Simulation summary

SrCuSi in #187, at the lattice parameters of SrGaSi by GGA-PBEsol => room-temperature resistivity 22.6 micro-ohm cm
V7Ge in #200 by r²SCAN => B_0 194 GPa
In3NPAs in #8 by HSE06 => V/N 22.5 Å³ per atom
CaHfGeO5 in C2/c, +3% biaxial strain in the (001) plane by RS-DDH+SOC => computed lowest direct bandgap 6.348 eV
TaV2W3C3 in #156, at the lattice parameters of TaNb2W3C3 by rSCAN => density of states within about 0.2 eV of the Fermi energy 0.432 states/eV per atom
BaTiP2 in #166 by r²SCAN => density 4.502 g/cm3, mean nearest-neighbour (NN) spacing 2.723 Å, unit-cell parameter a 3.857 Å, length of lattice vector c 21.22 Å, average distance from the Ti site to its 6 nearest neighbors 2.579 Å
IrAl in #6, at the lattice parameters of AgAl by GGA-PBEsol => EPC constant λ 0.405, electron mean free path λ (300 K) 5.540 nm
Sr2ScTaO6 in P4/mmm by MACE-MPA-0 (machine-learned potential) => elastic stiffness constant C44 86.05 GPa, isotropic Poisson ratio (VRH) 0.240, aggregate compressional wave velocity V_P 6.764 km/s, speed of sound (shear waves, polycrystal) 3.958 km/s, Θ_D (elastic) 546.7 K
kotulskite (palladium monotelluride) in #194, -1.2% uniaxial strain parallel to [1-100] by r2SCAN+rVV10 => V/N 21.5 Å³ per atom [experiment: unstrained PdTe (P63/mmc): volume 21.17 Å³/atom (diffraction)]
TiGeO4 in Cmmm, on the lattice of HfGeO4 by PET-OMAD-S (machine-learned potential) (remark: without LO-TO splitting) => top zone-centre optical mode 683 cm^-1
Li2CdI4 in #65 by r²SCAN => V/N 31.8 Å³ per atom
ZrPt2Cu in #139, at the lattice parameters of TiPt2Cu by r2SCAN+SOC => density of states within about 0.2 eV of the Fermi energy 0.343 states/eV per atom, Fermi velocity averaged over the Fermi surface 6.053 10⁵ m/s
MgBe3Se4 in #186 by PET-OMat-S+D3(BJ) (machine-learned potential) => elastic stiffness constant C44 28.41 GPa, maximum zone-centre phonon frequency ω_max of the modelled cell 542.4 cm^-1, energy relative to the composition-weighted average of MgSe and BeSe in their P63mc forms 55.74 meV per atom, isotropic Poisson ratio (VRH) 0.298, aggregate compressional wave velocity V_P 5.279 km/s, speed of sound (shear waves, polycrystal) 2.831 km/s
Ta2AgCu5 in #123 by BEEF-vdW => density of states within about 0.2 eV of the Fermi energy 0.380 states/eV per atom
MgY2Cu in #123 by GGA-PBEsol => Θ_D (elastic) 259.6 K
SrAu4In in F-43m by GGA-PBEsol => lowest optical phonon frequency at Γ (imaginary shown as negative) 22.31 cm^-1, EPC constant λ 1.085, electron mean free path λ (300 K) 2.437 nm